Calculated properties

Boltzmann equation in PET-MAD, on a structure that the potential relaxed and DFT didn't gives HfGe2O6 (P42/mnm) (temperature: 300) a mean lattice thermal conductivity at 300 K by the Boltzmann equation in a learned potential of 13.08 W/(m K), a lattice thermal conductivity in its best direction at 300 K by the Boltzmann equation in a learned potential of 15.07 W/(m K), a lattice thermal conductivity in its worst direction at 300 K by the Boltzmann equation in a learned potential of 12.09 W/(m K), a ratio of the best direction's lattice thermal conductivity to the worst's at 300 K by the Boltzmann equation in a learned potential of 1.25, a mean lattice thermal conductivity with one isotope of each element at 300 K by the Boltzmann equation in a learned potential of 13.26 W/(m K) and a mean width of the phonons, as a share of their frequency, at 300 K by the Boltzmann equation in a learned potential of 1.48 %.
Boltzmann equation in PET-MAD, on a structure that the potential relaxed and DFT didn't gives ordered Mg0.75Hg0.25Se (P-4m2) (temperature: 300) a mean lattice thermal conductivity at 300 K by the Boltzmann equation in a learned potential of 2.46 W/(m K), a lattice thermal conductivity in its best direction at 300 K by the Boltzmann equation in a learned potential of 3.15 W/(m K), a lattice thermal conductivity in its worst direction at 300 K by the Boltzmann equation in a learned potential of 1.10 W/(m K), a ratio of the best direction's lattice thermal conductivity to the worst's at 300 K by the Boltzmann equation in a learned potential of 2.87, a mean lattice thermal conductivity with one isotope of each element at 300 K by the Boltzmann equation in a learned potential of 2.55 W/(m K) and a mean width of the phonons, as a share of their frequency, at 300 K by the Boltzmann equation in a learned potential of 3.02 %.
Boltzmann equation in PET-MAD, on a structure that the potential relaxed and DFT didn't gives wurtzite-derived zinc silicon nitride (temperature: 300) a mean lattice thermal conductivity at 300 K by the Boltzmann equation in a learned potential of 50.38 W/(m K), a lattice thermal conductivity in its best direction at 300 K by the Boltzmann equation in a learned potential of 53.69 W/(m K), a lattice thermal conductivity in its worst direction at 300 K by the Boltzmann equation in a learned potential of 47.75 W/(m K), a ratio of the best direction's lattice thermal conductivity to the worst's at 300 K by the Boltzmann equation in a learned potential of 1.12, a mean lattice thermal conductivity with one isotope of each element at 300 K by the Boltzmann equation in a learned potential of 52.29 W/(m K) and a mean width of the phonons, as a share of their frequency, at 300 K by the Boltzmann equation in a learned potential of 0.75 %.
Boltzmann equation in PET-OMat, on a structure that the potential relaxed and DFT didn't gives ZnGa2O4 (Fd-3m) (temperature: 300) a mean lattice thermal conductivity at 300 K by the Boltzmann equation in a learned potential of 18.43 W/(m K), a lattice thermal conductivity in its best direction at 300 K by the Boltzmann equation in a learned potential of 18.43 W/(m K), a lattice thermal conductivity in its worst direction at 300 K by the Boltzmann equation in a learned potential of 18.43 W/(m K), a ratio of the best direction's lattice thermal conductivity to the worst's at 300 K by the Boltzmann equation in a learned potential of 1.00, a mean lattice thermal conductivity with one isotope of each element at 300 K by the Boltzmann equation in a learned potential of 18.70 W/(m K) and a mean width of the phonons, as a share of their frequency, at 300 K by the Boltzmann equation in a learned potential of 1.74 %. In experiments on it, the thermal conductivity is 22.1 W/(m K) (single crystal, 295 K, laser flash diffusivity).
Boltzmann equation in PET-MAD, on a structure that the potential relaxed and DFT didn't gives Al2O3 (C2/m) (temperature: 300, grain: 20) a mean lattice thermal conductivity at 300 K by the Boltzmann equation in a learned potential of 36.18 W/(m K), a lattice thermal conductivity in its best direction at 300 K by the Boltzmann equation in a learned potential of 45.55 W/(m K), a lattice thermal conductivity in its worst direction at 300 K by the Boltzmann equation in a learned potential of 25.62 W/(m K), a ratio of the best direction's lattice thermal conductivity to the worst's at 300 K by the Boltzmann equation in a learned potential of 1.78, a mean lattice thermal conductivity with one isotope of each element at 300 K by the Boltzmann equation in a learned potential of 36.25 W/(m K) and a mean width of the phonons, as a share of their frequency, at 300 K by the Boltzmann equation in a learned potential of 0.73 %. As measured, Al2O3 (phase not stated) has a thermal conductivity of 30 W/(m K) (298 K, bulk).
Boltzmann equation in PET-MAD, on a structure that the potential relaxed and DFT didn't gives GaGeO3 (P-31m) (temperature: 300) a mean lattice thermal conductivity at 300 K by the Boltzmann equation in a learned potential of 22.39 W/(m K), a lattice thermal conductivity in its best direction at 300 K by the Boltzmann equation in a learned potential of 25.92 W/(m K), a lattice thermal conductivity in its worst direction at 300 K by the Boltzmann equation in a learned potential of 15.34 W/(m K), a ratio of the best direction's lattice thermal conductivity to the worst's at 300 K by the Boltzmann equation in a learned potential of 1.69, a mean lattice thermal conductivity with one isotope of each element at 300 K by the Boltzmann equation in a learned potential of 22.83 W/(m K) and a mean width of the phonons, as a share of their frequency, at 300 K by the Boltzmann equation in a learned potential of 1.36 %.
Boltzmann equation in PET-OMat, on a structure that the potential relaxed and DFT didn't gives LiNi2O4 (Imma) (temperature: 300) (remark: without scattering by spins) a mean lattice thermal conductivity at 300 K by the Boltzmann equation in a learned potential of 14.85 W/(m K), a lattice thermal conductivity in its best direction at 300 K by the Boltzmann equation in a learned potential of 18.34 W/(m K), a lattice thermal conductivity in its worst direction at 300 K by the Boltzmann equation in a learned potential of 11.55 W/(m K), a ratio of the best direction's lattice thermal conductivity to the worst's at 300 K by the Boltzmann equation in a learned potential of 1.59, a mean lattice thermal conductivity with one isotope of each element at 300 K by the Boltzmann equation in a learned potential of 15.16 W/(m K) and a lattice thermal conductivity along a at 300 K by the Boltzmann equation in a learned potential of 11.55 W/(m K).
Boltzmann equation in PET-MAD, on a structure that the potential relaxed and DFT didn't predicts that GaAsO4 (I41md) (temperature: 300) has a mean lattice thermal conductivity at 300 K by the Boltzmann equation in a learned potential of 15.19 W/(m K), a lattice thermal conductivity in its best direction at 300 K by the Boltzmann equation in a learned potential of 21.38 W/(m K), a lattice thermal conductivity in its worst direction at 300 K by the Boltzmann equation in a learned potential of 12.10 W/(m K), a ratio of the best direction's lattice thermal conductivity to the worst's at 300 K by the Boltzmann equation in a learned potential of 1.77, a mean lattice thermal conductivity with one isotope of each element at 300 K by the Boltzmann equation in a learned potential of 15.28 W/(m K) and a mean width of the phonons, as a share of their frequency, at 300 K by the Boltzmann equation in a learned potential of 1.52 %.
Boltzmann equation in PET-MAD, on a structure that the potential relaxed and DFT didn't gives MgGaZrP3O12 (R3c) (temperature: 300) a mean lattice thermal conductivity at 300 K by the Boltzmann equation in a learned potential of 1.51 W/(m K), a lattice thermal conductivity in its best direction at 300 K by the Boltzmann equation in a learned potential of 1.54 W/(m K), a lattice thermal conductivity in its worst direction at 300 K by the Boltzmann equation in a learned potential of 1.45 W/(m K), a ratio of the best direction's lattice thermal conductivity to the worst's at 300 K by the Boltzmann equation in a learned potential of 1.06, a mean lattice thermal conductivity with one isotope of each element at 300 K by the Boltzmann equation in a learned potential of 1.51 W/(m K) and a mean width of the phonons, as a share of their frequency, at 300 K by the Boltzmann equation in a learned potential of 4.29 %.
Boltzmann equation in PET-MAD, on a structure that the potential relaxed and DFT didn't gives Zn2VN3 (Cmc21) (temperature: 300, grain: 20) a mean lattice thermal conductivity at 300 K by the Boltzmann equation in a learned potential of 31.69 W/(m K), a lattice thermal conductivity in its best direction at 300 K by the Boltzmann equation in a learned potential of 32.22 W/(m K), a lattice thermal conductivity in its worst direction at 300 K by the Boltzmann equation in a learned potential of 31.35 W/(m K), a ratio of the best direction's lattice thermal conductivity to the worst's at 300 K by the Boltzmann equation in a learned potential of 1.03, a mean lattice thermal conductivity with one isotope of each element at 300 K by the Boltzmann equation in a learned potential of 33.10 W/(m K) and a mean width of the phonons, as a share of their frequency, at 300 K by the Boltzmann equation in a learned potential of 1.08 %.
Boltzmann equation in PET-MAD, on a structure that the potential relaxed and DFT didn't gives MgS (Fm-3m) (temperature: 300) a mean lattice thermal conductivity at 300 K by the Boltzmann equation in a learned potential of 17.85 W/(m K), a lattice thermal conductivity in its best direction at 300 K by the Boltzmann equation in a learned potential of 17.85 W/(m K), a lattice thermal conductivity in its worst direction at 300 K by the Boltzmann equation in a learned potential of 17.85 W/(m K), a ratio of the best direction's lattice thermal conductivity to the worst's at 300 K by the Boltzmann equation in a learned potential of 1.00, a mean lattice thermal conductivity with one isotope of each element at 300 K by the Boltzmann equation in a learned potential of 18.81 W/(m K) and a mean width of the phonons, as a share of their frequency, at 300 K by the Boltzmann equation in a learned potential of 1.31 %.
Boltzmann equation in PET-MAD, on a structure that the potential relaxed and DFT didn't gives Ca2Sn3O8 (C2/m) (temperature: 300) a mean lattice thermal conductivity at 300 K by the Boltzmann equation in a learned potential of 9.86 W/(m K), a lattice thermal conductivity in its best direction at 300 K by the Boltzmann equation in a learned potential of 11.61 W/(m K), a lattice thermal conductivity in its worst direction at 300 K by the Boltzmann equation in a learned potential of 6.36 W/(m K), a ratio of the best direction's lattice thermal conductivity to the worst's at 300 K by the Boltzmann equation in a learned potential of 1.83, a mean lattice thermal conductivity with one isotope of each element at 300 K by the Boltzmann equation in a learned potential of 10.06 W/(m K) and a mean width of the phonons, as a share of their frequency, at 300 K by the Boltzmann equation in a learned potential of 1.30 %.